{"formula": "ordered Zn0.5Cd0.5As2", "sg": "P2221, orthorhombic", "case": "2:2 superlattice", "xc": "DFT (PBEsol)", "cell volume per atom [Å³/atom]": 22.7}
{"formula": "Ti3V3MoFe", "sg": "R-3", "case": "2 + 2 superlattice", "xc": "HSE06 hybrid DFT", "cell volume per atom [Å³/atom]": 14.3}
{"formula": "PNBr2", "sg": "Cmc21", "xc": "PET-MAD-S 1.6+D3(BJ) (machine-learned potential)", "cell volume per atom [Å³/atom]": 27.2, "observed": "PNBr2 (Pnma): volume 26.63 Å³/atom (diffraction)"}
{"formula": "Hf2Nb2C2SeS", "sg": "P-6m2, hexagonal", "case": "1:1 superlattice", "xc": "r2SCAN meta-GGA", "cell volume per atom [Å³/atom]": 14.8}
{"formula": "GdYAl4", "sg": "F-43m, cubic", "case": "1:1 superlattice", "xc": "MACE-MPA-0 (machine-learned potential)", "cell volume per atom [Å³/atom]": 20.5}
{"formula": "ZnPd3Cu2", "sg": "P-3m1, trigonal", "xc": "SevenNet-l3i5 (machine-learned potential)", "cell volume per atom [Å³/atom]": 13.9}
{"formula": "Hf4MnFeIr2", "sg": "P4/mmm, tetragonal", "case": "1:1 superlattice", "xc": "SevenNet-0 (machine-learned potential)", "cell volume per atom [Å³/atom]": 16.7}
{"formula": "Ti4Mn3Rh", "sg": "P4/mmm", "xc": "DFT (PBEsol)", "cell volume per atom [Å³/atom]": 13.1}
{"formula": "V3Mo3Sn2", "sg": "R-3, rhombohedral", "case": "2:2 superlattice", "xc": "DFT (PBEsol)", "cell volume per atom [Å³/atom]": 15.4}
{"formula": "MgZnPN3", "sg": "Cm, monoclinic", "case": "1:1 superlattice", "xc": "HSE06 hybrid DFT", "cell volume per atom [Å³/atom]": 10.6}
{"formula": "ScCo2AlGa", "sg": "Cmme, orthorhombic", "case": "2:2 superlattice", "xc": "r2SCAN meta-GGA", "cell volume per atom [Å³/atom]": 14.9}
{"formula": "BaTiO3 (barium titanium oxide)", "sg": "Amm2, orthorhombic", "xc": "SevenNet-l3i5 (machine-learned potential)", "cell volume per atom [Å³/atom]": 13.6, "observed": "volume 12.85 Å³/atom (diffraction)"}
{"formula": "ScSbIn2O6", "sg": "R3, rhombohedral", "case": "1:1 superlattice", "xc": "MACE-MPA-0 (machine-learned potential)", "cell volume per atom [Å³/atom]": 13.5}
{"formula": "NaNbO3", "sg": "P4mm", "xc": "MACE-MPA-0 (machine-learned potential)", "cell volume per atom [Å³/atom]": 13.2, "observed": "NaNbO3 (Pbcm): volume 11.89 Å³/atom (diffraction)"}
{"formula": "PdZnO2", "sg": "R-3m, rhombohedral", "xc": "r2SCAN meta-GGA", "cell volume per atom [Å³/atom]": 11.5}
{"formula": "Cr4Mn6AlIn", "sg": "P4/mmm", "case": "1 + 1 superlattice", "xc": "MACE-MPA-0 (machine-learned potential)", "cell volume per atom [Å³/atom]": 12.6}